First-principles data

HSE predicts that Pb₂₃CrSn₈Te₃₂ (space group Cm, #8) has a calculated energy band gap of 0.00 eV.
HSE predicts that HgCd3Te4 (space group I-42m) has a calculated energy band gap of 1.15 eV. When Cd0.75Hg0.25Te (alloy, F-43m) is measured, the optical gap is 1.15 eV (film, electrodeposited as x = 0.72, annealed at 300 C with Hg loss, optical absorption).
HSEsol predicts that Cd₇Al₈SnSb₈Te₈ (space group P1, #1) has a calculated energy band gap of 1.17 eV.
HSE gives MnInSi (space group I4/mmm, #139) a calculated energy band gap of 0.00 eV.
r²SCAN predicts that AgMgGaTe₃ (space group Cm, #8) has a calculated energy band gap of 0.57 eV.
HSE gives Sr₅Si₃ (space group I4/mcm, #140) a calculated energy band gap of 0.00 eV.
HSE predicts that Ca2MgTeO6 (space group P21/c) has a calculated energy band gap of 5.26 eV.
HSE gives La₂SnTe (space group C2/c, #15) a calculated energy band gap of 0.00 eV.
r²SCAN predicts that Zr₃Pd (space group Cmcm, #63) has a calculated energy band gap of 0.00 eV.
HSE gives Ge₄Te₃S (space group P2/c, #13) a calculated energy band gap of 0.67 eV.
GW (G0W0@r2SCAN) gives GaN (gallium nitride) (start: r²SCAN) a calculated energy band gap of 3.57 eV. In the lab, GaN (P63mc) shows a band gap of 3.42 eV (direct).
r2SCAN+rVV10 predicts that Bi₃Se₂S₂ (space group C2/m, #12) has a calculated energy band gap of 0.00 eV.
HSE predicts that TcBe16Sn8Ge7As32 (space group P-4) has a calculated energy band gap of 0.97 eV.
HSE gives K₂PtSe₂ (space group Immm, #71) a calculated energy band gap of 2.00 eV.
r²SCAN gives HfSi₂ (hafnium disilicide) (space group Fddd, #70) a calculated energy band gap of 0.00 eV. In the lab, HfSi2 (Cmcm) shows a band gap of 0 eV (metallic, no gap).
HSE gives MgB₂C₂ (space group Ibam, #72) (non-spin-polarized) a calculated energy band gap of 1.30 eV.
HSE gives Ba₇MgTa₃₂O₈₈ (space group P312, #149) a calculated energy band gap of 4.98 eV.
HSE gives Zr₇O₁₁N₂ (space group P1, #1) a calculated energy band gap of 4.55 eV.
HSE gives Mg₂HgF₆ (space group P3̄1m, #162) a calculated energy band gap of 5.04 eV.
HSE predicts that (H₃O)₄AgHfF₁₂ (space group P1̄, #2) has a calculated energy band gap of 2.35 eV.
r²SCAN predicts that ZrO2 (space group P42/nmc) has a calculated energy band gap of 4.60 eV. Experimentally, it has a band gap of 5.8 eV (tetragonal).
r²SCAN gives VCu2 (space group I4/mmm) a calculated energy band gap of 0.00 eV.
r²SCAN predicts that Cd₂P₂O₇ (cadmium pyrophosphate) (space group P1̄, #2) has a calculated energy band gap of 3.56 eV.
DD-r2SCANH predicts that Na₂Ca₂(CO₃)₃ (space group Amm2, #38) has a calculated energy band gap of 9.13 eV. Experiment gives it an optical gap of 6.05 eV (powder, UV cutoff edge in diffuse reflectance).